{"compound": "tetragonal PbTiO3", "space_group": "P4mm", "system": "+1.6% biaxial strain in the (110) plane", "measured": "unstrained PbTiO3 (tetragonal perovskite (E2_1), P4mm): a = 3.9, c = 4.14 Å", "method": "GGA-PBEsol", "remark": "doubtful", "lattice parameter c [Å]": 4.326}
{"compound": "B8CrW", "space_group": "C2/m", "method": "GGA-PBE", "shortest W–neighbor distance in the first coordination shell [Å]": 2.182, "largest W–ligand distance in the first coordination shell [Å]": 2.316}
{"compound": "AuAlI4", "space_group": "R-3m", "method": "PBE+D3(BJ)", "cell parameter a [Å]": 4.093, "lattice parameter c [Å]": 38.49, "crystallographic density D_x [g/cm^3]": 6.527, "mean NN distance [Å]": 2.901}
{"compound": "AlNaSi", "space_group": "P4/nmm", "system": "ε_biax = -0.5% in the (110) plane", "measured": "unstrained AlNaSi (P4/nmm): band gap = 0 eV (a metal, no gap)", "method": "GGA-PBE", "calculated bandgap energy [eV]": 0.00}
{"compound": "GaInN8Y6", "space_group": "C2/m", "system": "under uniaxial strain of +0.8% in the [010] direction", "method": "LDA", "remark": "doubtful", "electron band mass [mₑ]": 0.31}
{"compound": "ISbTe2", "space_group": "Pmma", "method": "WC", "electronic DOS in a window of about ±0.2 eV centered on the Fermi energy [states/eV per atom]": 0.314}
{"compound": "HfO2", "space_group": "P42/nmc", "method": "SCAN", "remark": "doubtful", "hole effective mass (harmonic mean over directions) [mₑ]": 1.691}
{"compound": "BeCdPb2Ti", "space_group": "P4/nmm", "method": "PET-OMat-S (machine-learned potential)", "E_f [eV per atom]": 0.35}
{"compound": "F6HgRb2Ru", "space_group": "Fm-3m", "method": "GGA-PBEsol", "max. atomic spin moment m_s [μ_B]": 1.552}
{"compound": "HfSe8TiZr2", "space_group": "P2/m", "system": "ε_biax = -0.5% in the (100) plane", "method": "r2SCAN+D3(BJ)", "strain energy [meV per atom]": 0.633, "mean in-plane stress (negative in compression) [GPa]": -0.731}
{"compound": "FeNbS2Te2", "space_group": "P-6m2", "method": "rev-vdW-DF2", "E_f [eV per atom]": -0.33}
{"compound": "N5Sc3Y2", "space_group": "Immm", "method": "PET-MAD-S 1.6 (machine-learned potential)", "remark": "without LO-TO splitting", "highest phonon wavenumber at q = 0 (without LO–TO splitting) [cm⁻¹]": 624}
{"compound": "N2ScY", "space_group": "P4/mmm", "method": "r²SCAN", "calculated lowest direct bandgap [eV]": 0.440}
{"compound": "Al2LaO6Y", "space_group": "I-42m", "method": "LDA", "calculated lowest direct bandgap [eV]": 3.578}
{"compound": "CdHgSTe", "space_group": "Pmm2", "system": "+2% biaxial strain in the (001) plane", "method": "r²SCAN", "volume [Å^3/atom]": 30.7}
{"compound": "tetragonal perovskite barium metatitanate", "system": "ε_biax = +1% in the (001) plane", "method": "CHGNet 0.3.0+D3(BJ) (machine-learned potential)", "strain energy [meV per atom]": 2.052, "mean in-plane stress (negative in compression) [GPa]": 2.510}
{"compound": "coesite (silicon(IV) oxide)", "space_group": "C2/c", "system": "ε_biax = -4.5% in the (001) plane", "measured": "unstrained SiO2 (P42/mnm): highest zone-centre phonon = 966.2 cm⁻¹ (Raman)", "method": "MACE-MPA-0 (machine-learned potential)", "remark": "without LO-TO splitting", "highest phonon wavenumber at q = 0 (without LO–TO splitting) [cm⁻¹]": 1292}
{"compound": "BaO6PbZr2", "space_group": "Pmm2", "method": "LAK", "electron band mass [mₑ]": 0.71}
{"compound": "AlCo2W", "space_group": "P4/mmm", "method": "LDA", "electronic DOS in a window of about ±0.2 eV centered on the Fermi energy [states/eV per atom]": 0.453, "⟨v_F⟩ [10⁵ m/s]": 4.005}
{"compound": "GeO8Si3", "space_group": "P3", "system": "ε_biax = +1.2% in the (0001) plane", "method": "PET-OMAD-S (machine-learned potential)", "volume [Å^3/atom]": 16.7}
{"compound": "Al3SbAs2", "space_group": "P3m1", "method": "GGA-PBEsol", "lowest optical phonon frequency at Γ (imaginary shown as negative) [cm⁻¹]": 50.51}
{"compound": "AlGaO6Sc2", "space_group": "R3", "method": "r²SCAN", "remark": "doubtful", "electron band mass [mₑ]": 2.80}
{"compound": "Al4TeSe2S", "space_group": "P3m1", "method": "PBE+D3(BJ)", "crystallographic density D_x [g/cm^3]": 3.511, "mean NN distance [Å]": 2.473, "cell parameter a [Å]": 3.772, "lattice parameter c [Å]": 16.34, "mean distance between the aluminum site and the 4 closest atoms [Å]": 2.499}
{"compound": "HfO6Sr2Ti", "space_group": "Amm2", "method": "LDA", "remark": "doubtful", "hole effective mass (harmonic mean over directions) [mₑ]": 1.323}